{"formula": "SnSe2O6", "sg": "P21/c", "xc": "SevenNet-l3i5 (machine-learned potential)", "remark": "without LO-TO splitting", "highest-frequency Γ mode without LO–TO splitting [cm-1]": 829}
{"formula": "Cs3Ag3P2", "sg": "R-3m", "xc": "HSE06", "computed Eg [eV]": 2.14}
{"formula": "Sn5S4Se", "sg": "I4/mmm", "case": "constrained to the Pb5S4Se lattice", "xc": "HISS", "computed smallest direct gap [eV]": 0.360, "experimental value": "SnS0.8Se0.2 (alloy, orthorhombic, Pnma): smallest direct gap 1.2 eV (film, UV-Vis transmission)"}
{"formula": "GdVO4", "sg": "P4/nbm", "case": "uniaxial strain ε = -2% along [110]", "xc": "HSE06", "computed Eg [eV]": 3.75}
{"formula": "La3C2", "sg": "P-3m1", "xc": "HSE06", "computed Eg [eV]": 0.00}
{"formula": "TaRh2B4", "sg": "Immm", "case": "+0.75% uniaxial strain along [001]", "xc": "r²SCAN+D3(BJ)+SOC", "average volume per atom [Å³/atom]": 9.4}
{"formula": "Sn4SSe3", "sg": "Pmmm", "xc": "PBEsol", "remark": "without LO-TO splitting", "highest-frequency Γ mode without LO–TO splitting [cm-1]": 171}
{"formula": "MgBeSn2P4", "sg": "I-4", "xc": "PBEsol", "remark": "doubtful", "⟨ε∞⟩": 10.75, "isotropically averaged refractive index n(λ → ∞)": 3.279}
{"formula": "K4TeSe", "sg": "P4/mmm", "xc": "PBEsol", "average volume per atom [Å³/atom]": 40.5}
{"formula": "Heusler MnCo2Si", "sg": "Fm-3m", "xc": "MACE-MPA-0 (machine-learned potential)", "average volume per atom [Å³/atom]": 11.0, "experimental value": "volume 11.09 Å³/atom (diffraction)"}
{"formula": "TiSe2", "sg": "P4_2/mnm", "xc": "LDA", "average volume per atom [Å³/atom]": 21.3, "experimental value": "TiSe2 (P-3m1): volume 21.80 Å³/atom (diffraction)"}
{"formula": "Ti3Zn2In", "sg": "P4/mmm", "xc": "PBEsol", "remark": "without LO-TO splitting", "highest-frequency Γ mode without LO–TO splitting [cm-1]": 249}
{"formula": "Ti3Nb2Co", "sg": "P4/mmm", "xc": "LDA (VWN)", "near-Fermi-level density of states (DOS, window half-width ≈ 0.4 eV) [states/eV per atom]": 1.251}
{"formula": "TiRhAl2", "sg": "P-6m2", "xc": "LDA", "min. optical phonon freq. at Γ (imag. as negative) [cm-1]": 133.1}
{"formula": "RaMgPH", "sg": "P3m1", "case": "+0.5% biaxial strain in the (0001) plane", "xc": "HSEsol", "min. optical phonon freq. at Γ (imag. as negative) [cm-1]": 126.2}
{"formula": "Na2AgScCl6", "sg": "R-3", "xc": "PBEsol+SOC", "orientationally averaged effective hole mass (harmonic average) [m0]": 1.639}
{"formula": "Cs2LaLuS4", "sg": "P-3m1", "xc": "PBEsol", "static k value": 13.2}
{"formula": "SrMgZn2Si2", "sg": "P-3m1", "xc": "HSE06", "computed Eg [eV]": 0.00}
{"formula": "Nb2IrCo5", "sg": "Amm2", "xc": "PET-OMat-S (machine-learned potential)", "Voigt–Reuss–Hill shear modulus [GPa]": 112.8, "Young's modulus E in the Hill approximation [GPa]": 290.1, "polycrystalline Poisson's ratio ν (Hill average)": 0.285, "vL (polycrystal) [km/s]": 5.840, "speed of sound (shear waves, polycrystal) [km/s]": 3.201, "Debye temperature from elastic wave velocities [K]": 455.7}
{"formula": "NiTaO4", "sg": "I-4m2", "xc": "N12", "average volume per atom [Å³/atom]": 11.4}
{"formula": "GeSi3C3Sn", "sg": "R3m", "xc": "PET-OMAD-S (machine-learned potential)", "Voigt–Reuss–Hill shear modulus [GPa]": 78.65, "Young's modulus E in the Hill approximation [GPa]": 198.4, "single-crystal elastic constant C11 [GPa]": 233.7, "single-crystal elastic constant C12 [GPa]": 79.50, "single-crystal elastic constant C13 [GPa]": 81.87, "single-crystal elastic constant C33 [GPa]": 300.5}
{"formula": "Al2GaAs3", "sg": "R3", "xc": "optB88-vdW", "average volume per atom [Å³/atom]": 23.8}
{"formula": "In5AlP6", "sg": "Pmm2", "xc": "PET-OMAD-S (machine-learned potential)", "heat of formation [eV/atom]": -0.26}
{"formula": "SnSiO4", "sg": "Cmmm", "case": "[001] axis strained by +2%, remaining dimensions unchanged", "xc": "SCAN", "energy relative to the unstrained structure [meV per atom]": 6.404, "uniaxial tensile stress (negative in compression) [GPa]": 10.04}
{"formula": "Al4PAs2Sb", "sg": "R3m", "xc": "r2SCAN", "remark": "doubtful", "lattice thermal conductivity in the c direction at 300 K [W m-1 K-1]": 25.68}
{"formula": "SrMgNBr", "sg": "R-3m", "xc": "LDA", "heat of formation [eV/atom]": -1.59}
{"formula": "HfZr2SiC4", "sg": "P3m1", "case": "+1.5% biaxial strain in the (11-20) plane", "xc": "r2SCAN", "strain component in the direction normal to (11-20) [%]": -1.255}
{"formula": "ScAgIn", "sg": "Pm", "xc": "PBEsol", "remark": "doubtful: it relaxed to a cell whose proportions differ from the given one's by over 8%", "average volume per atom [Å³/atom]": 20.2}
{"formula": "HfTiMoNi", "sg": "F-43m", "xc": "PET-OMat-S (machine-learned potential)", "average volume per atom [Å³/atom]": 15.8}
{"formula": "RuNO2F6", "sg": "Cmmm", "case": "under 6 GPa pressure", "xc": "CHGNet 0.3.0+D3(BJ) (machine-learned potential)", "min. optical phonon freq. at Γ (imag. as negative) [cm-1]": -51.56}
{"formula": "CsRb2Na3Bi2", "sg": "R-3m", "xc": "HSE06", "heat of formation [eV/atom]": -0.40}
{"formula": "MgPb4Te3SSe", "sg": "Cm", "xc": "PBEsol", "effective mass of electrons [m0]": 0.19}